Simulation summary

zincblende AlSb, +1.8% shear deformation between [001] and [110] by PBEsol -> average distance from each atom to its closest neighbor 2.657 angstrom, smallest first-neighbour distance of antimony 2.657 angstrom, maximum distance from Sb to its first-shell neighbors 2.674 angstrom
trigonal ordered AlP₀.₅As₀.₅ (space group #156), +2.4% (0001) biaxial strain by PET-MAD-S 1.6 (machine-learned potential) -> ΔE vs. the undeformed cell 13.26 meV per atom, mean biaxial stress (tension positive) 3.928 GPa
B1 PbS, +1.5% (001) biaxial strain by r²SCAN -> calculated density 7.260 g/cm³, average distance from each atom to its closest neighbor 2.976 angstrom, smallest first-neighbour distance of sulfur 2.976 angstrom, maximum distance from S to its first-shell neighbors 3.032 angstrom, strain component in the direction normal to (001) -0.379 % [measured: unstrained PbS (galena, Fm-3m): density = 7.6 g/cm³]
T2-MgAl2C2 (space group P-3m1), +0.8% biaxial strain in the (11-20) plane by PBE+D3(BJ) -> average volume per atom 11.4 A^3/atom [measured: unstrained MgAl2C2 (P-3m1): volume = 11.49 Å³/atom (298 K, diffraction)]